First-principles data

- Al₂B₂N₃P (Pmm2): LDA formation energy from the elements -0.80 eV/atom
- YGaSn (P-62m): PET-OMAD-S (machine-learned potential) formation energy from the elements -0.59 eV/atom
- AuScZr₂O₆ (Pmm2): LDA (remark: doubtful: it includes the strain energy of another functional's geometry) formation energy from the elements -2.91 eV/atom
- H₁₂CuSiN₂O₆ (P-1): r2SCAN+D3(BJ) formation energy from the elements -1.06 eV/atom
- InGaAlAs₃ (Imm2): SCAN formation energy from the elements -0.42 eV/atom
- CdSiAsBr (P3m1): SevenNet-l3i5 (machine-learned potential) (remark: doubtful: it includes the strain energy of another functional's geometry) formation energy from the elements 0.11 eV/atom
- Ti₅SnN₆ (C2/m): PBE formation energy from the elements -1.17 eV/atom
- AgCoMnO₄ (Pnma): PBE+U formation energy from the elements -1.10 eV/atom
- W₂PtNi (C2/m): PBE formation energy from the elements 0.06 eV/atom
- ReMoS₂Se₂ (R3m): MACE-MPA-0 (machine-learned potential) (remark: doubtful: it includes the strain energy of another functional's geometry) formation energy from the elements -0.46 eV/atom
- RbAlH₄ (I-4m2): MACE-MPA-0 (machine-learned potential) formation energy from the elements -0.23 eV/atom
- RhIr₅Al₆ (P4/mmm): PBE (remark: doubtful: it includes the strain energy of another functional's geometry) formation energy from the elements -0.92 eV/atom
- lithium aluminum oxide (P6₃/mmc): LDA formation energy from the elements -2.89 eV/atom [experimental value: LiAlO2 (phase not stated): formation enthalpy = -1190 kJ/mol (298 K)]
- fluorite-type silicon dioxide (Fm-3m): PBE formation energy from the elements -1.51 eV/atom [experimental value: SiO2 (low quartz (α-quartz), P3121): formation enthalpy = -910.9 kJ/mol (298 K)]
- MgGaCH (P4/mmm): PBEsol formation energy from the elements 0.39 eV/atom
- NaScMn₂O₆ (I-42m): PBE (remark: not the ground state; doubtful) formation energy from the elements -2.06 eV/atom
- CuSn3O4 (P4mm): MACE-MPA-0 (machine-learned potential) (remark: doubtful: it includes the strain energy of another functional's geometry) formation energy from the elements -1.19 eV/atom
- zinc silicon nitride (P3m1): PBE+D3(BJ) formation energy from the elements -0.55 eV/atom
- tetragonal perovskite PTO: r2SCAN (remark: doubtful: it includes the strain energy of another functional's geometry) formation energy from the elements -2.52 eV/atom [experimental value: formation enthalpy = -286.5 kcal/mol (distorted CaTiO3 type, 298 K)]
- Ta₃SbS₁₀ (P4mm): PBEsol formation energy from the elements -0.27 eV/atom
- Mg₅Tb₅Gd₄Au₄ (P4/mmm): PBE+U formation energy from the elements -0.44 eV/atom
- ScGe₂SbTe₅ (P3m1): r2SCAN (remark: doubtful: it includes the strain energy of another functional's geometry) formation energy from the elements -0.42 eV/atom
- RbN₂ (I4/mmm): PBE formation energy from the elements -0.32 eV/atom
- Sr2HfNbO6 (P4/mmm): PBE (remark: doubtful: it includes the strain energy of another functional's geometry) formation energy from the elements -3.10 eV/atom
- Ba2RuNbO6 (P4/mmm): MACE-MPA-0 (machine-learned potential) formation energy from the elements -2.45 eV/atom
- CoNiCuAl (I-4m2): PBE (remark: doubtful: it includes the strain energy of another functional's geometry) formation energy from the elements -0.18 eV/atom
- lithium nickelate (P4/mmm): r2SCAN (remark: doubtful: it includes the strain energy of another functional's geometry) formation energy from the elements -1.42 eV/atom [experimental value: LiNiO2 (R-3m): formation enthalpy = -593.2 kJ/mol (powder, 298 K, high-temperature oxide melt drop solution calorimetry)]
- tungsten trisulphide (P-42₁m): PET-OMat-S (machine-learned potential) (remark: doubtful: it includes the strain energy of another functional's geometry) formation energy from the elements -0.21 eV/atom
- FePtNi₆ (Fm-3m): r2SCAN (remark: doubtful: it includes the strain energy of another functional's geometry) formation energy from the elements -0.09 eV/atom
- Cu₂HgSnO₄ (I-42m): PBE formation energy from the elements -0.63 eV/atom
- HfV (R-3m): PBEsol formation energy from the elements 0.39 eV/atom
- Sn₃Sb₅ (P4mm): PBEsol (remark: doubtful: it includes the strain energy of another functional's geometry) formation energy from the elements 0.00 eV/atom